At the vdW-DF-cx level, cubic BAs shows a calculated minimum direct band gap of 3.25 eV. Measurements on it find a smallest direct gap of 4.12 eV (zinc blende, 300 K, spectroscopic ellipsometry).